Simulation summary

La2NiO4 (No. 69), [110], [001] shear strain component = +3%
functional: DFT (PBE)
electron effective mass: 0.59 electron masses

Cs2TiGe3O9 (No. 176), biaxial ε_∥ = -1.5%, (0001) plane
functional: DFT (PBE)
lattice constant a: 7.208 Å
lattice constant c: 10.63 Å
density: 4.688 g/cm³
mean distance to the nearest neighbour: 1.947 Å
shortest distance from O to its first shell of neighbours: 1.743 Å
longest distance from O to its first shell of neighbours: 1.817 Å
lab value: unstrained Cs2TiGe3O9 (P63/m): a = 7.191, c = 10.36 Å (diffraction)